Calculated properties

* monoclinic ZrHfSeS5 [Pm, monoclinic]: r2SCAN+rVV10 shear modulus μ 23.6 GPa, Young's modulus of elasticity 59.7 GPa, Poisson ratio (ν) 0.26, density 4.96 g/cm³, bulk modulus 36.6 GPa, universal anisotropy index A^U 3.5
* MnPdO6 [P1]: r2SCAN+rVV10 shear modulus μ 20.4 GPa, Young's modulus of elasticity 54.2 GPa, Poisson ratio (ν) 0.33, density 4.65 g/cm³, bulk modulus 41.9 GPa, universal anisotropy index A^U 10
* trigonal Rh3HfY2 [P-3m1, trigonal]: r2SCAN plasma frequency ω_p 4.81 eV, rms electron group velocity at E_F 5.43 ×10⁵ m/s, ρλ 12.6 ×10⁻¹⁶ Ω m², smallest principal plasma frequency 4.67 eV, largest principal plasma frequency 4.87 eV, ρλ product along the best axis 12.2 ×10⁻¹⁶ Ω m²
* orthorhombic Al2ZnCu2 [Pmmn, orthorhombic]: r2SCAN stiffness coefficient c11 213 GPa, stiffness coefficient c12 39.9 GPa, stiffness coefficient c13 80.6 GPa, stiffness coefficient c22 206 GPa, stiffness coefficient c23 95.2 GPa, stiffness coefficient c33 182 GPa
* tetragonal Zn3RhMg4 [P4/mmm, tetragonal]: r2SCAN plasma frequency ω_p 6.55 eV, rms electron group velocity at E_F 9.82 ×10⁵ m/s, ρλ 11.5 ×10⁻¹⁶ Ω m², smallest principal plasma frequency 6.26 eV, largest principal plasma frequency 6.68 eV, ρλ product along the best axis 11.3 ×10⁻¹⁶ Ω m²
* orthorhombic Ga2PdCaSi [Cmcm, orthorhombic]: r2SCAN bandwidth of hyperbolic dispersion 0.00 eV, average interband ε₂ between 800 and 2500 nm 31
* orthorhombic SnCuBi2S5 [Cmc2_1, orthorhombic]: r2SCAN N(E_F) with SOC 0.35 per eV per atom
* orthorhombic CoCu2YSr2O7 [Fmmm, orthorhombic]: r2SCAN+U mean atomic volume 12.9 Å³/atom; vs lab value: CoCu2YSr2O7 (Ima2): volume = 12.93 Å³/atom (diffraction)